Computed values

When Cs4K2Ni2O5 [C2/m, no. 12] is calculated with r²SCAN, the magnetic moment is 0.00 μ_B/atom.

When YSc3Al2N6 [Cm, no. 8] (uniaxial strain ε = -0.5% along [001]) is calculated with PBE, the unit-cell parameter a is 13.44 Å, the b-axis lattice constant is 3.234 Å, the cell parameter along the c axis is 6.542 Å, the crystal density is 4.352 g/cm³, the mean nearest-neighbour distance is 2.062 Å and the minimum first-shell distance around Sc is 2.046 Å.

We ran PBE+D3(BJ) on indium oxybromide [Pmmn, no. 59] (uniaxial strain ε = +4.5% along [010]) and found that its lowest Γ-point phonon frequency excluding acoustic modes (imaginary reported as negative) is 50.06 1/cm, its average high-frequency dielectric constant is 4.201 and its directionally averaged long-wavelength refractive index is 2.050.

Measurements on unstrained GeO2 (rutile-type, P42/mnm) find a highest zone-centre phonon of 873 cm⁻¹ (300 K, micro-Raman spectroscopy). We ran PBE on rutile germanium dioxide [P42/mnm, no. 136] ((001) in-plane biaxial strain of -3%) (remark: without LO-TO splitting) and found that its highest phonon wavenumber at q = 0 (without LO–TO splitting) is 841 1/cm.

We ran MEAM (force field) on cubic aluminum nitride [F-43m, no. 216] (uniaxial strain ε = +2% along [001]) and found that its energy difference ΔE with respect to the unstrained lattice is 1.473 meV atom⁻¹ and its uniaxial normal stress (compression negative) is 2.361 GPa.

We ran PBE on Ta2NbN3 [Pmc21, no. 26] ((100) biaxial strain, ε∥ = +1.5%, ε⊥ = 0) and found that its calculated energy band gap is 0.00 eV.

Experiment gives unstrained ZrTiO4 (orthorhombic, Pbcn) a density of 5.15 g/cm³ (theoretical density from unit cell). When zirconium titanate [Cmmm, no. 65] (uniaxial strain ε = +3% along [001]) is calculated with LDA, the unit-cell parameter a is 6.505 Å, the b-axis lattice constant is 6.601 Å, the cell parameter along the c axis is 3.178 Å, the crystal density is 4.943 g/cm³, the mean nearest-neighbour distance is 1.974 Å and the minimum first-shell distance around Zr is 2.074 Å.

We ran PBE+U on Fe3SiO5 [Pmn21] and found that its unit-cell parameter a is 6.700 Å, its b-axis lattice constant is 4.639 Å and its cell parameter along the c axis is 6.638 Å.

We ran PBE+D3(BJ) on SnCuO2 [P4mm, no. 99] (remark: doubtful: it relaxed to a cell whose proportions differ from the given one's by over 8%) and found that its mean atomic volume is 15.3 Å³/atom.

We ran r2SCAN+D3(BJ) on CuPt-ordered Ga2PAs [R3m, no. 160] and found that its mean atomic volume is 21.4 Å³/atom.

We ran PET-OMat-S (machine-learned potential) on In4AlP3As2 [R3m] and found that its ΔEf is -0.27 eV atom⁻¹.

We ran PBE on cubic perovskite rubidium manganese fluoride (uniaxial strain ε = +3% along [110]) and found that its maximum site-projected spin moment is 4.791 μ_B.